{"formula": "orthorhombic AtBr", "sg": "#62", "xc": "HSE06+D3", "average volume per atom [A^3/atom]": 36}
{"formula": "CuBe2AlO4", "sg": "R-3m", "xc": "r²SCAN+U", "average volume per atom [A^3/atom]": 8}
{"formula": "α1-Cr2P2O7", "xc": "r²SCAN+U", "average volume per atom [A^3/atom]": 12, "lab value": "volume = 11.83 Å³/atom (140 K, diffraction)"}
{"formula": "tetragonal ScNbN", "sg": "#123", "xc": "DFT (PBEsol)", "average volume per atom [A^3/atom]": 14}
{"formula": "trigonal NbTcGa2Al8", "sg": "#149", "xc": "DFT (r2SCAN)", "average volume per atom [A^3/atom]": 15}
{"formula": "trigonal TaNbC", "sg": "#156", "xc": "DFT (r2SCAN)", "average volume per atom [A^3/atom]": 14}
{"formula": "monoclinic Cs3Ge", "sg": "#5", "xc": "DFT (r2SCAN)", "average volume per atom [A^3/atom]": 79}
{"formula": "L10 CoNi", "sg": "#123", "xc": "DFT (r2SCAN)", "average volume per atom [A^3/atom]": 11}
{"formula": "orthorhombic TiTa5W5B2", "sg": "#38", "xc": "DFT (r2SCAN)", "average volume per atom [A^3/atom]": 15}
{"formula": "rhombohedral ScCr(BO3)2", "sg": "#148", "xc": "r²SCAN+U", "average volume per atom [A^3/atom]": 9}
{"formula": "rhombohedral Li19Cu2Zn3Si8", "sg": "#160", "xc": "DFT (r2SCAN)", "average volume per atom [A^3/atom]": 14}
{"formula": "monoclinic Ti2TaWC4", "sg": "#10", "xc": "DFT (r2SCAN)", "average volume per atom [A^3/atom]": 10}
{"formula": "monoclinic Nb2RuS6", "sg": "#8", "xc": "DFT (r2SCAN)", "average volume per atom [A^3/atom]": 20}
{"formula": "rutile-type ZrO2", "sg": "P42/mnm", "xc": "DFT (PBEsol)", "average volume per atom [A^3/atom]": 13, "lab value": "ZrO2 (P21/c): volume = 11.70 Å³/atom (diffraction)"}
{"formula": "NaPb2IO6", "sg": "Pa-3", "xc": "DFT (r2SCAN)", "average volume per atom [A^3/atom]": 14}
{"formula": "tetragonal Mg2TeS", "sg": "#122", "xc": "r²SCAN+rVV10", "average volume per atom [A^3/atom]": 27}